Simulation summary

## θ-CuAl2 (space group I4/mcm)
HSEsol results
enthalpy of formation: -0.16 eV atom⁻¹
experiment: formation enthalpy = -40.2 kJ/mol (θ)

## δ-vanadium(III) nitride
HSE06+D3 results
cell volume per atom: 8.8 Å^3/atom
experiment: volume = 8.77 Å³/atom (diffraction)

## rock-salt SrS (space group Fm-3m)
r2SCAN+rVV10 results
TO phonon frequency at Γ: 191 cm^-1
experiment: zone-centre TO phonon = 194 cm⁻¹ (NaCl type)

## MgO (magnesium monoxide), at the r2SCAN geometry
r2SCAN with independent particles and G0W0's gap, at 589 nm results
RI: 1.64
refractive index anisotropy (Δn): 0.000
experiment: refractive index = 1.7366 (at 589 nm, isotropic)

## scheelite SrWO4 (space group I41/a)
rVV10 results
remark: without LO-TO splitting
highest-frequency Γ mode without LO–TO splitting: 887 cm^-1
experiment: highest zone-centre phonon = 921 cm⁻¹ (room-temperature Raman scattering)

## ZrCl3 (space group P63/mcm)
vdW-DF-cx results
m_spin(Zr): 0.00 Bohr magnetons

## AgSbO3 (space group Fd-3m)
revPBE+D3 results
cell volume per atom: 13.9 Å^3/atom
experiment: volume = 13.44 Å³/atom (298 K, diffraction)

## KLuW2O8 (space group C2/c)
DFT (PBEsol) results
remark: the highest of several in any direction
LO phonon frequency at Γ: 924 cm^-1

## Na2In2GeS6 (space group No. 9)
r2SCANh results
unit cell dimension a: 12.147 Å
b: 7.918 Å
unit-cell edge length c: 12.378 Å
∠(a, c): 108.64 degrees
experiment: a = 12.165, b = 7.821, c = 12.236 Å (single crystal, 293 K, single-crystal X-ray diffraction, on the paper's own axes)

## NdScO3 (neodymium scandium oxide) (space group No. 62)
PBE0 results
enthalpy of formation: -3.66 eV atom⁻¹

## FeCr2O4 (space group Fd-3m)
BEEF-vdW results
total magnetic moment per atom: 0.29 μB per atom
experiment: saturation moment per atom = 0.11 μB (spinel)

## Sr(NO3)2 (strontium dinitrate) (space group No. 205)
HSE06+D3 results
unit cell dimension a: 7.743 Å
experiment: a = 7.78 Å (293 K)

## cubic La2O3 (space group Ia-3)
MACE-MPA-0 (a learned potential that was trained on PBE), at its own relaxed structure and not DFT's results
cell volume per atom: 18.5 Å^3/atom
experiment: volume = 18.62 Å³/atom (diffraction)

## alpha-lithium zinc orthophosphate
DFT (PBE) results
unit cell dimension a: 17.487 Å
b: 9.881 Å
unit-cell edge length c: 17.378 Å
∠(a, c): 111.01 degrees

## Tl2Te3 (dithallium tritelluride) (space group No. 9)
DFT (PBE) results
unit cell dimension a: 12.135 Å
b: 6.881 Å
unit-cell edge length c: 10.377 Å
∠(a, c): 120.82 degrees

## B1 lutetium(III) nitride
r2SCANh results
unit cell dimension a: 4.742 Å
experiment: a = 4.76 Å